Simulation summary

1. AuGaF4 in Cmmm: LDA lowest zone-center optical phonon frequency (negative if imaginary) -78.96 cm^-1
2. ScB5N6 in R32, 1 GPa: PBE+D3(BJ) volume per atom 9.3 A^3/atom
3. TiMo4Cr3N8 in P3m1, under biaxial strain of -3% in the (0001) plane: GGA-PBEsol electronic density of states near the Fermi level (within about 0.4 eV) 0.486 states/eV per atom, ΔE vs. the undeformed cell 39.22 meV/atom, average in-plane stress (tensile positive) -24.10 GPa
4. 1T-HfS2: PET-MAD-S 1.6+D3(BJ) (machine-learned potential) bulk modulus 37 GPa [measured: bulk modulus 31.9 GPa]
5. corundum-type In2O3 in R-3c, +1.2% biaxial strain in the (0001) plane: LAK directionally averaged hole effective mass (harmonic mean) 2.921 m_0, ΔE vs. the undeformed cell 3.163 meV/atom, average in-plane stress (tensile positive) 3.674 GPa
6. ordered Na2HgSb0.5As0.5 in Amm2: GGA-PBE enthalpy of formation -0.25 eV/atom
7. K2S2O4ClF in Pm, -3% [100] uniaxial strain, lateral dimensions fixed: r²SCAN calculated Eg^dir 1.932 eV
8. Ge3C in P-4m2: revPBE θD from the mean sound velocity 413.9 K
9. ordered SrZr0.5Hf0.5O3 in Amm2: r²SCAN (remark: doubtful) directionally averaged hole effective mass (harmonic mean) 1.373 m_0
10. BaPd2Bi2 in P4/mmm: PET-OMat-S (machine-learned potential) Hill-averaged shear modulus GH 15.62 GPa, Young's modulus E in the Hill approximation 42.28 GPa, C11 81.61 GPa, C12 21.82 GPa, C13 43.01 GPa, C33 54.79 GPa
11. TaZrV2Si4 in Pmm2: LDA electronic density of states near the Fermi level (within about 0.2 eV) 0.700 states/eV per atom
12. NiSb2 in Pnnm, under biaxial strain of -0.8% in the (010) plane: r²SCAN a-axis lattice constant 5.169 Å, lattice constant b 6.335 Å, unit cell dimension c 3.826 Å, mass density 8.011 g/cm^3, average nearest-neighbour interatomic distance 2.537 Å, shortest center-to-vertex distance in the Sb coordination polyhedron 2.537 Å [measured: NiSb2 (Pnnm): a = 5.182, b = 6.317, c = 3.84 Å (diffraction, on the paper's own axes); unstrained NiSb2 (nisbite, Pnnm): density 8 g/cm³ (calculated from X-ray cell)]
13. PtNiAl3 in P3m1, under biaxial strain of +3% in the (0001) plane: LDA electronic density of states near the Fermi level (within about 0.2 eV) 0.229 states/eV per atom
14. In2AsP in P3m1, -1% biaxial strain in the (0001) plane: GGA-PBEsol ΔE vs. the undeformed cell 2.201 meV/atom, average in-plane stress (tensile positive) -1.330 GPa
15. Sn2S3Se in Ima2, -0.5% biaxial strain in the (001) plane: optB86b-vdW calculated Eg^dir 0.767 eV
16. ordered In0.5Al0.5As0.5Sb0.5 in Pmm2, in the unit cell of InGaAsSb: GGA-PBE average nearest-neighbour interatomic distance 2.656 Å, Al-site bond length averaged over the 4 nearest neighbours 2.592 Å